Computed values

crystal & space group & case & expt. & functional & remark & volume [Å³ per atom] \\
\hline
CrGeO₃ & No. 51 & spins antiparallel between neighbouring (100) planes & - & rVV10 & - & 12.5 \\
CrWTiHf₂N₅ & No. 44 & - & - & DFT (PBEsol) & - & 10.1 \\
carbon dioxide & No. 60 & at 8 gigapascals & CO2 (Pa-3) at ambient pressure: volume 14.82 Å³/atom (150 K, diffraction) & HSE06+D3 & - & 10.7 \\
Co₃AgCu₄ & No. 8 & - & - & PET-OMat-S (machine-learned potential) & - & 12.3 \\
Ta2W6NbCo & Amm2 & - & - & r2SCAN meta-GGA & - & 16.0 \\
zirconium triselenide & No. 63 & biaxial ε_∥ = -2%, (010) plane & unstrained ZrSe3 (P21/m): volume 23.74 Å³/atom (diffraction) & GFN1-xTB (tight binding) & doubtful: it relaxed to a cell whose proportions differ from the given one's by over 8% & 21.1 \\
WMo₂ & No. 2 & at 5 gigapascals & - & optPBE-vdW & - & 15.8 \\
CrCoTe & No. 63 & at 4 gigapascals & - & r2SCAN+D3(BJ) & - & 16.8 \\
Ba₂SH₂ & No. 139 & - & - & r2SCAN meta-GGA & - & 22.8 \\
Mg₂Ni₂Si₃ & No. 12 & +2% [100] uniaxial strain & - & r2SCAN meta-GGA & - & 14.1 \\
In3GaSe3S & Cm & -1% biaxial strain in the (100) plane & - & HSE06+D3 & - & 27.7 \\
ScSeS & P-1 & - & - & DFT-LDA & - & 19.7 \\